Crystal & Space group & System & Theory & Remark & Highest optical phonon frequency at Γ [cm^-1] & experiment \\
\hline
beta-lead(IV) oxide & P42/mnm & - & DFT-r2SCAN & without LO-TO splitting & 637 & highest zone-centre phonon = 653 cm⁻¹ (Raman) \\
Ge2Si & I-4m2 & +2% biaxial strain in the (001) plane, other dimensions held & DFT-PBEsol & without LO-TO splitting & 384 & - \\
rutile TiO2 & P42/mnm & +1% biaxial strain in the (001) plane & revPBE & without LO-TO splitting & 739 & unstrained TiO2 (rutile, P42/mnm): highest zone-centre phonon = 826 cm⁻¹ (B2g, highest Raman-active mode) \\
cubic niobium monocarbide & - & +2.4% biaxial strain in the (001) plane, other dimensions held & DFT-PBEsol & without LO-TO splitting & 541 & unstrained NbC (Fm-3m): zone-centre TO phonon = 17 THz (zone-centre optical mode, TO and LO not distinguished) \\
ordered Mg0.25Hg0.25Zn0.5Te & P-4m2 & -2.25% uniaxial strain along [100] & PBE+D3 & without LO-TO splitting & 291 & - \\
NaCl-type hafnium monocarbide & - & - & RPBE & without LO-TO splitting & 424 & - \\
hafnia (HfO2) & P42/nmc & +1.5% biaxial strain in the (001) plane, other dimensions held & DFT-PBEsol & without LO-TO splitting & 646 & unstrained HfO2 (P21/c): highest zone-centre phonon = 773 cm⁻¹ (Raman scattering) \\
Ge5Si3 & P3m1 & +1.5% biaxial strain in the (0001) plane & DFT-PBE & without LO-TO splitting & 386 & - \\
PbFCl-type bismuth oxide bromide & - & +1.6% biaxial strain in the (001) plane & PBE+D3(BJ) & without LO-TO splitting & 436 & - \\
indium(III) antimonide (InSb) & - & - & DFT-PBE & without LO-TO splitting & 162 & highest zone-centre phonon = 180 cm⁻¹ (zinc blende, Raman spectroscopy) \\
ordered Sc0.75Al0.25N & Cmmm & +1.6% biaxial strain in the (001) plane & PET-OMAD-S (machine-learned potential) & without LO-TO splitting & 681 & - \\
Cd1 Co2 O6 Sn1 & R3 & - & PET-OMat-S (machine-learned potential) & without LO-TO splitting & 609 & - \\
C1 O8 Si3 & C2/m & - & MACE-MPA-0 (machine-learned potential) & without LO-TO splitting & 1002 & - \\
rubidium auride (RbAu) & Pm-3m & +1.5% biaxial strain in the (001) plane & DFT-PBE & without LO-TO splitting & 58 & - \\
rhombohedral double perovskite Ba2BiSbO6 & - & +0.8% biaxial strain in the (10-10) plane & DFT-PBEsol & without LO-TO splitting & 651 & - \\
C2 Si1 Ti1 & P3m1 & +1.5% biaxial strain in the (0001) plane & DFT-PBEsol & without LO-TO splitting & 712 & - \\